Simulation summary

Task: estimate the PBEsol result for rhombohedral Pd7Ta6 [R-3m, #166] (on the lattice of Ta6Ni7).
Answer: bulk modulus 481 GPa

Task: estimate the MACE-MPA-0 (machine-learned potential) result for rhombohedral FeBi2TiO6 [R3, #146].
Answer: mean atomic volume 13 A^3/atom

Task: estimate the LDA result for tetragonal In4IrSc5 [P4/mmm, #123].
Answer: mean density of states in a window of roughly ±0.2 eV centred on E_F 0.857 states/eV per atom

Q: What does PET-OMat-S (machine-learned potential) give for triclinic Rh2FeS4 [P-1, #2] (+2% uniaxial strain along [001])?
A: The strain energy is 2.559 meV per atom and the σ (uniaxial, tension positive) is 2.439 GPa.

Q: What does LDA give for tetragonal CO2 [P4_2/mnm, #136] (at 4 GPa) (remark: without LO-TO splitting)?
A: The top zone-centre optical mode is 2395 cm⁻¹.
Measurements on CO2 (alpha-CO2 (cubic), Pa-3) find a highest zone-centre phonon of 2344 cm⁻¹ (film, 65 K, infrared transmission spectroscopy).

Q: What does vdW-DF2 give for tetragonal AlSc2YC [P4/mmm, #123]?
A: The E_form is -0.6 eV/atom.

Task: estimate the PBEsol result for valentinite (Sb2O3).
Answer: longest Sb–X distance (X = first-shell neighbor) 2.064 Å

Task: estimate the HSE06+D3 result for monoclinic C10H10Br4N2Pt [C2/m, #12].
Answer: shortest bond length from H to its first coordination sphere 1.030 Å and longest H–X distance (X = first-shell neighbor) 1.082 Å

Q: What does r2SCAN+D3(BJ) give for monoclinic S [C2/c, #15]?
A: The electron effective mass m* is 0.79 m_0.

Q: What does r2SCAN give for Ag2AuGa4 [C2/m]?
A: The theoretical E_g is 0.0 eV.

Task: estimate the PBEsol result for tetragonal Co2Mn2Y [I4/mmm, #139] (+1% biaxial strain in the (110) plane) (remark: doubtful).
Answer: mean density of states in a window of roughly ±0.4 eV centred on E_F 0.944 states/eV per atom, largest local magnetic moment (spin contribution) 2.592 μB, strain energy 1.962 meV per atom and average in-plane normal stress (+ tensile, − compressive) 2.284 GPa

Task: estimate the HSE06 result for tetragonal Ni3BaSi [P4/nmm, #129].
Answer: mean density of states in a window of roughly ±0.2 eV centred on E_F 0.339 states/eV per atom

Task: estimate the LDA result for tetragonal BiIn [P4/nmm, #129] (+0.8% biaxial strain in the (110) plane) (remark: doubtful: the k-mesh, or the interpolation on it, may be too coarse).
Answer: mean density of states in a window of roughly ±0.2 eV centred on E_F 0.259 states/eV per atom and Fermi velocity averaged over the Fermi surface 6.660 10⁵ m/s

Task: estimate the r2SCAN+rVV10 result for cubic Ir2ScHf [Pm-3m, #221].
Answer: E_form -1.0 eV/atom

Task: estimate the HSE06 result for Pb2Mg3S4Se [R3m].
Answer: theoretical direct band gap 1.808 eV

Task: estimate the GFN1-xTB (tight binding) result for NbW3Se8 [Imm2].
Answer: mean atomic volume 18 A^3/atom